With LDA, we obtain for Ruddlesden–Popper O7Sr3Ti2 a volume per atom of 12.4 Å^3/atom. Experimentally, it has a volume of 12.92 Å³/atom (diffraction).
With PBEsol, we obtain for AlB2Mn2 MAB phase (biaxially strained by +3% in the (001) plane) a volume per atom of 9.3 Å^3/atom. In experiments on unstrained AlB2Mn2 (Cmmm), the volume is 9.35 Å³/atom (diffraction).
With PBEsol, we obtain for tetragonal CuF5Rb2 [P4/mmm] (remark: not the ground state; doubtful) a volume per atom of 18.1 Å^3/atom.
With r2SCANh, we obtain for orthorhombic F4FeLi [Cmmm] (uniaxial [100] strain of -0.8%) a volume per atom of 10.6 Å^3/atom.
With r²SCAN, we obtain for monoclinic MgMoO4 [P21/c] a volume per atom of 26.7 Å^3/atom. When MgMoO4 (C2/m) is measured, the volume is 13.23 Å³/atom (293 K, diffraction).
Calculations on cubic O8SnSr6 [Fm-3m] with PBEsol yield a volume per atom of 17.0 Å^3/atom.
With PBEsol+D3(BJ), we obtain for orthorhombic ordered Ga0.5Al0.5BP2 [Amm2] a volume per atom of 15.4 Å^3/atom.
With modified Tersoff (force field), we obtain for monoclinic Si [P21/m] (pressure: 4 GPa) a volume per atom of 19.8 Å^3/atom. When Si (Fd-3m) at ambient pressure is measured, the volume is 20.02 Å³/atom (300 K, diffraction).
Calculations on Ni2SnPb7 [C2] with r²SCAN yield a volume per atom of 27.1 Å^3/atom.
With r2SCAN+rVV10+SOC, we obtain for tetragonal AlRh2Ta [P4/mmm] a volume per atom of 14.3 Å^3/atom.
Calculations on orthorhombic Cr2MgO5 [Cmcm] with PET-OMat-S (machine-learned potential) (remark: doubtful: it relaxed to a cell whose proportions differ from the given one's by over 8%) yield a volume per atom of 13.1 Å^3/atom.
Calculations on cubic ordered CoSn1.5Ge0.5 [Pn-3m] with HSE06 yield a volume per atom of 17.9 Å^3/atom.
Calculations on triclinic S3Se2TeZn6 [P1] with GAM yield a volume per atom of 23.7 Å^3/atom.
Calculations on Pd3Cu [Pm-3m] with r2SCAN+SOC yield a volume per atom of 14.1 Å^3/atom.
With r²SCAN, we obtain for tetragonal Ga2SSi [I-42d] (uniaxial [100] strain of +1%) a volume per atom of 21.6 Å^3/atom.
Calculations on GdVO4 [P4/nbm] (-1% uniaxial strain along [110]) with HSE06 yield a volume per atom of 12.0 Å^3/atom. When unstrained GdVO4 (I41/amd) is measured, the volume is 13.86 Å³/atom (293 K, diffraction).
With HSEsol, we obtain for rhombohedral ErKS2 [R-3m] (remark: not the ground state) a volume per atom of 24.8 Å^3/atom. Experimentally, it has a volume of 25.17 Å³/atom (296 K, diffraction).
Calculations on OsRuFe2P8 [C2/m] (-1% uniaxial strain along [001]) with SevenNet-0+D3(BJ) (machine-learned potential) yield a volume per atom of 13.3 Å^3/atom.
With PET-MAD-S 1.6+D3(BJ) (machine-learned potential), we obtain for rhombohedral AsBrCaSr [R3m] a volume per atom of 30.0 Å^3/atom.
With PBEsol, we obtain for cubic F6PbTi [Fm-3m] (uniaxial [001] strain of -3%) a volume per atom of 19.6 Å^3/atom.
Calculations on orthorhombic CuHfInPd [Imm2] with r²SCAN yield a volume per atom of 16.8 Å^3/atom.
With BEEF-vdW, we obtain for orthorhombic AlMo3V6Zn2 [Immm] a volume per atom of 14.3 Å^3/atom.
Calculations on AuAg4Sn [C2/m] with BEEF-vdW yield a volume per atom of 19.6 Å^3/atom.
With r²SCAN, we obtain for orthorhombic O3TiZn [Cmc21] (uniaxial [010] strain of +1.5%) a volume per atom of 10.6 Å^3/atom.
Calculations on triclinic Br6PdSe2 [P-1] (pressure: 4 GPa) with r2SCAN+D3(BJ)-ATM yield a volume per atom of 25.7 Å^3/atom.
With r²SCAN, we obtain for trigonal BaBiO6P [P312] a volume per atom of 14.6 Å^3/atom.
Calculations on trigonal ordered HgSi0.25Ge0.75Te [P3m1] with rVV10 yield a volume per atom of 29.7 Å^3/atom.
With HSE06, we obtain for TiAuCuZn [F-43m] a volume per atom of 14.9 Å^3/atom.
With r2SCAN+SOC, we obtain for rhombohedral MoNbP3Ta [R3] a volume per atom of 15.4 Å^3/atom.
Calculations on rhombohedral MgO3Si [R32] with SCAN yield a volume per atom of 8.6 Å^3/atom. In the lab, MgO3Si (Pbca) shows a volume of 10.40 Å³/atom (diffraction).
Calculations on InPbS3 [P-31m] with LDA yield a volume per atom of 26.7 Å^3/atom.
Calculations on trigonal ordered Ge0.75Sn0.25 [P-3m1] with PBEsol+SOC yield a volume per atom of 25.9 Å^3/atom.